Calculated properties

Ti2Mo2C3 [No. 160], biaxial ε_∥ = -1%, (0001) plane by DFT (PBEsol) -> V/N 11.0 Å³ per atom
SbTe4 [P4/mcc] by SCAN -> V/N 31.9 Å³ per atom
SnSi4CGe4 [No. 44] by GFN1-xTB (tight binding) -> V/N 20.8 Å³ per atom
spinel Co3S4, -1.5% strain applied along the [001] axis by MACE-MPA-0 (machine-learned potential) -> V/N 14.2 Å³ per atom; vs observed: unstrained Co3S4 (Fd-3m): volume = 14.84 Å³/atom (diffraction)
In2ScN3 [No. 36] by PET-OMAD-S+D3(BJ) (machine-learned potential) -> V/N 14.7 Å³ per atom
KCo2In9 [No. 191], biaxial ε_∥ = +1.5%, (10-10) plane by MACE-MPA-0 (machine-learned potential) -> V/N 25.0 Å³ per atom; vs observed: unstrained KCo2In9 (P6/mmm): volume = 23.63 Å³/atom (293 K, diffraction)
WAsI [No. 187], under 2 GPa by PBE+D3(BJ) -> V/N 20.2 Å³ per atom
Cd2InGa3O8 [No. 166], biaxial ε_∥ = -1.2%, (0001) plane by DFT (PBEsol) -> V/N 11.9 Å³ per atom
Zr2Nb2CN3 [No. 139], under 10 GPa by PET-OMat-S (machine-learned potential) -> V/N 11.4 Å³ per atom
ordered RuSn0.25Si0.75 [No. 146] by rSCAN -> V/N 14.2 Å³ per atom
TiTaMo6 [No. 123], +3% strain applied along the [100] axis by DFT (PBE) -> V/N 16.2 Å³ per atom
Cu2In3Sn [No. 38], under 4.5 GPa by DFT (PBEsol) -> V/N 19.1 Å³ per atom
m-Li2ZrO3, biaxial ε_∥ = -1%, (001) plane by rigid-ion Morse (force field) -> V/N 10.0 Å³ per atom
MoCo2B4 [No. 71], biaxial ε_∥ = +1.5%, (010) plane by AM05 -> V/N 8.1 Å³ per atom; vs observed: unstrained MoCo2B4 (Immm): volume = 8.34 Å³/atom (diffraction)
Pt2IrNiSi4 [No. 6] by MACE-MPA-0 (machine-learned potential) -> V/N 14.3 Å³ per atom
TiC [No. 187] by DFT (PBE) -> V/N 10.8 Å³ per atom; vs observed: TiC (Fm-3m): volume = 10.13 Å³/atom (diffraction)